DFT results

| Compound | Space group | Case | Method | Remark | Result | experiment |
|---|---|---|---|---|---|---|
| SnIn₂CdAs₄ | I4̄2m | - | rev-vdW-DF2 | - | formation energy -0.14 eV per atom | - |
| PtMo | Amm2 | - | MACE-MPA-0 (machine-learned potential) | - | formation energy -0.24 eV per atom | - |
| KYSeTe | R3m | - | MS2 | - | calculated band gap 1.70 eV | - |
| FeGa | P6/mmm | - | r2SCAN+SOC | - | density of states within about 0.2 eV of the Fermi level 0.450 states/eV per atom; largest spin moment on one atom 2.213 μB; largest orbital moment on one atom, in size 0.055 μB | - |
| Ga₂Te₃ | I4₁md | - | PBEsol | - | lowest optical phonon at the zone centre (negative if imaginary) 26.66 cm⁻¹ | - |
| SnFe₂Mn | Fm3̄m | - | HSE06 | not the ground state; doubtful | elastic constant C11 -210.7 GPa; elastic constant C12 204.5 GPa; elastic constant C44 -265.6 GPa | - |
| Pb2SeTe | Pmm2 | +2.4% uniaxial strain along [010], other dimensions held | HSE06 | - | calculated band gap 0.86 eV | unstrained PbSe0.5Te0.5 (alloy, Fm-3m): band gap = 0.3 eV (300 K, optical gap) |
| CuBC4N4 | P-43m | - | PBEsol | without LO-TO splitting | highest zone-center phonon 2266 cm⁻¹ | - |
| AgPdAu6 | I4/mmm | - | r²SCAN | without LO-TO splitting | highest zone-center phonon 163 cm⁻¹ | - |
| CrAuO₂ | R3̄m | - | HSE06 | not the ground state | volume 12.0 Å³ per atom | - |
| PbMg2CdZn2Se6 | Cm | - | WC | - | electron effective mass 0.27 electron masses | - |
| SnPd | P2₁3 | - | PBEsol | - | phonon-limited resistivity at 300 K 66.9 μΩ cm | - |
| rhombohedral TiBaO₃ | - | +1.5% uniaxial strain parallel to [112̄0] | PET-OMat-S (machine-learned potential) | - | volume 13.6 Å³ per atom | unstrained TiBaO3 (R3m): volume = 12.84 Å³/atom (diffraction) |
| Li2LaGaO4 | I-42m | - | MACE-MPA-0 (machine-learned potential) | without LO-TO splitting | highest zone-center phonon 588 cm⁻¹ | - |
| Al₃SiCN₃ | Pm | - | SCAN+rVV10 | - | calculated band gap 4.13 eV | - |
| AlMg₂CuS₄ | I4̄2m | - | PBEsol | - | calculated band gap 2.05 eV | - |
| Mn₃Nb₂Ta | P4/mmm | - | HSE06 | - | lowest optical phonon at the zone centre (negative if imaginary) 103.0 cm⁻¹ | - |
| In₂SeBr₆ | I4/m | - | r²SCAN | - | formation energy -0.56 eV per atom | - |
| ordered Hf₅Zn₀.₅Cd₀.₅ | I4/mmm | - | HSEsol | - | density of states within about 0.4 eV of the Fermi level 0.808 states/eV per atom | - |
| AgCu₂Ru | P3m1 | - | PBEsol+SOC | - | density of states within about 0.2 eV of the Fermi level 0.824 states/eV per atom | - |
| ZnGeO₃ | P1̄ | cell parameters taken from ZnTiO₃ | r²SCAN | - | calculated band gap 2.58 eV | - |
| ZnCa₂SrBa | P4/mmm | - | PBEsol+D3(BJ) | - | volume 40.3 Å³ per atom | - |
| Lu₂MgSiO₆ | I4/m | - | HSE06 | - | calculated band gap 5.66 eV | - |
| ZrPbF₆ | Fm3̄m | - | LDA | - | volume 21.5 Å³ per atom | - |